Task: estimate the r²SCAN+D4 result for 1T-HfTe2 (P-3m1).
Answer: volume per atom 31.5 A^3/atom

Q: What does DFT-PBE give for Cr1 Si2 (I4/mmm)?
A: The volume per atom is 11.9 A^3/atom.
In experiments on Cr1 Si2 (P6422), the volume is 12.02 Å³/atom (diffraction).

Task: estimate the DFT-r2SCAN result for Al1 Au6 C1 V2 (P2/m) (NSP calculation).
Answer: volume per atom 15.3 A^3/atom

Task: estimate the r²SCAN+rVV10 result for Nb1 Sb1 Si1 (P4/nmm).
Answer: volume per atom 18.1 A^3/atom